| formula | space group | case | theory | result | experimental value |
|---|---|---|---|---|---|
| tetragonal YB₂C₂ (101) surface | P4/mbm, No. 127 | 7.3 Å thick | r2SCAN | theoretical band gap 0.00 eV | bulk YB2C2 (P4/mbm): band gap 0 eV (a metal, no gap) |
| Sc3Ga2N5 | C2/m | - | LDA (VWN) | theoretical band gap 0.76 eV | - |
| Au2O3 | Fdd2 | (010) surface, 9.6 Å film | PBEsol | surface energy σ 1.28 J m-2 | - |
| germanium telluride (GeTe) | - | (112̄0) thin film, ~13 Å thick, outermost Ge replaced by Cd | LDA | ionisation energy 4.93 eV | - |